Crystal; Symmetry; Case; lab value; Theory; Remark; Result
TiMo3W2PtCu; Pm; -; -; PET-OMat-S (machine-learned potential); without LO-TO splitting; top zone-centre optical mode 348 cm⁻¹
magnesium gallium oxide Mg3Ga2O6; R3m; on the lattice of Mg3In2O6; -; r2SCAN+rVV10; -; electron effective mass 0.27 m0
NaLiHgTe2; I-4m2; -; -; AM05; -; formation energy per atom -0.65 eV per atom
Mg2SnSiN4; I-42m; -; -; DFT-PBEsol; -; volume per atom 12.1 Å^3/atom
KCN; R3m; at 20 GPa; -; BLYP; doubtful; direction-averaged hole mass m_h (harmonic mean) 2.598 m0
intermetallic Ta3Fe5; Cmmm; -; -; PET-OMat-S (machine-learned potential); -; frequency of the lowest Γ-point optical mode (negative values denote imaginary frequencies) 82.67 cm⁻¹
ZnGeIn2O5; P3m1; -; -; r2SCAN+rVV10; -; "D_calc 6.595 g/cm3; mean nearest-neighbor separation 2.174 Å; length of lattice vector a 3.279 Å; c-axis length 12.11 Å; mean distance d_avg of the 6 nearest atoms from the Zn site 2.202 Å"
Mg2FePN4; Fmm2; -; -; vdW-DF-C09; -; "near-Fermi-level density of states (DOS, window half-width ≈ 0.4 eV) 0.305 states/eV per atom; highest spin moment of any atom 3.538 μ_B"
Cs4Ag2PAs; Amm2; -; -; MGGAC; -; direction-averaged hole mass m_h (harmonic mean) 1.419 m0
Ga3AlP2SbAs; P1; -; -; DFT-PBEsol; doubtful: the gap is so narrow that the bands may be inverted; direction-averaged hole mass m_h (harmonic mean) 0.130 m0
Al3B5N8; P-6m2; -; -; rev-vdW-DF2; -; formation energy per atom -0.56 eV per atom
molybdenum tungsten oxide Mo3WO12; Cm; +1% biaxial strain in the (001) plane; -; DFT-HSE06; -; theoretical minimum direct band gap 3.150 eV
WGeO4; P4/mmm; at 3 GPa; -; DFT (LDA); -; theoretical band gap 0.00 eV
intermetallic MgFe2Pd9; I4/mmm; -; -; DFT-PBEsol; -; formation energy per atom -0.21 eV per atom
barium gallium selenide BaGa2Se4; Cccm; +0.75% biaxial strain in the (010) plane; -; DFT (LDA); -; direction-averaged hole mass m_h (harmonic mean) 0.570 m0
hafnium germanide Hf3Ge2; P4/mbm; -2.4% biaxial strain in the (001) plane; unstrained Hf3Ge2 (P4/mbm): band gap 0 eV (metallic, no gap); HSEsol+SOC; -; theoretical band gap 0.00 eV
molybdenum antimonide MoSb2; Pnnm; on the lattice of CrSb2; -; DFT-PBEsol; -; "mean nearest-neighbor separation 2.645 Å; mean distance d_avg of the 6 nearest atoms from the Mo site 2.651 Å"
Ge8S3Se4Te; P4/mmm; -; -; DFT-PBEsol; -; volume per atom 21.2 Å^3/atom
La2Te2S; R-3m; -3% biaxial strain in the (0001) plane; -; HSE06+D3; -; volume per atom 34.2 Å^3/atom
C6H8N8S8; C2/m; at 3 GPa; -; r2SCAN+D3(BJ); -; theoretical band gap 0.00 eV
intermetallic Pt3Pd2In; Fddd; -2% biaxial strain in the (001) plane; -; DFT-PBEsol; doubtful; E(ε) − E(0) 11.75 meV atom⁻¹
NaCl-type InTe; -; +1% uniaxial strain along [110]; -; DFT-r2SCAN; -; "near-Fermi-level density of states (DOS, window half-width ≈ 0.2 eV) 0.481 states/eV per atom; average Fermi velocity 9.438 10⁵ m/s; E(ε) − E(0) 0.431 meV atom⁻¹; uniaxial tensile stress (negative in compression) 0.399 GPa"
calcium lanthanum ruthenium oxide Ca2LaRuO6; P-1; -; -; DFT-HSE06; doubtful; theoretical band gap 2.21 eV
intermetallic Nb6MoRu; Fmmm; -; -; PET-OMat-S (machine-learned potential); -; volume per atom 17.4 Å^3/atom